Calculated properties

CdZnCu4Si2S4Se4 (space group P1, #1), uniaxially strained by +0.5% along [010] by hybrid DFT (HSE06) → theoretical minimum direct energy gap 1.982 eV
Y2S2Te (space group I4/mmm, #139) by hybrid DFT (HSE06) → theoretical minimum direct energy gap 1.747 eV
Ag2TeCl6 (space group R-3, #148), +1% biaxial strain parallel to (11-20) by DFT (LDA) → theoretical minimum direct energy gap 2.397 eV
BiSbSe2Te (space group R-3m, #166) by HSE06+D3 → theoretical minimum direct energy gap 1.080 eV [measured: BiSbSe2Te (tetradymite solid solution, R-3m): band gap = 0.3 eV (77 K, scanning tunneling spectroscopy)]
InS (space group Pnnm, #58) by hybrid DFT (HSE06) → theoretical minimum direct energy gap 2.472 eV, median optical transition energy 5.061 eV [measured: smallest direct gap = 2.44 eV (single crystal, 300 K, optical measurements)]
Zn6Mg2Cs2As3P3 (space group Fmm2, #42), Fmm2 atomic arrangement with 57% mixed pairs by TASK → theoretical minimum direct energy gap 1.112 eV
C10H6Al2F4N4 (space group C2/m) by HSE06+D3 → theoretical minimum direct energy gap 4.913 eV
ZrPt2Se6 (space group C2/m), -1.2% biaxial strain in the (001) plane by PBEsol0 → theoretical minimum direct energy gap 1.796 eV
BiTlS2 (space group R3m, #160) by DFT (r2SCAN) → theoretical minimum direct energy gap 0.941 eV [measured: BiTlS2 (R-3m): band gap = 0.4 eV]
Mo5MgS8 (space group F-43m, #216) by hybrid DFT (HSE06) → theoretical minimum direct energy gap 0.863 eV, harmonic average of the effective mass of holes over crystal directions 2.405 m_0
C16H8F6O6S2 (space group P-1, #2), under 1 GPa by HSE06+D3 → theoretical minimum direct energy gap 2.642 eV
Cd4SrBaO6 (space group C2/m, #12), lattice fixed to that of BaSrCa4O6 by GW (G₀W₀@HSE06) → theoretical minimum direct energy gap 2.211 eV
Ca3GeO5 (space group P-43m), on the lattice of Sr3GeO5 by hybrid DFT (HSE06) → theoretical minimum direct energy gap 3.684 eV
C7H4Br2O (space group P21/m, #11), +1.5% biaxial strain parallel to (010) by DD-RSH-CAM → theoretical minimum direct energy gap 4.437 eV
SnC (space group P3m1, #156) by DSH → theoretical minimum direct energy gap 1.574 eV
InScB2O6 (space group R-3, #148) by Hartree-Fock → theoretical minimum direct energy gap 15.50 eV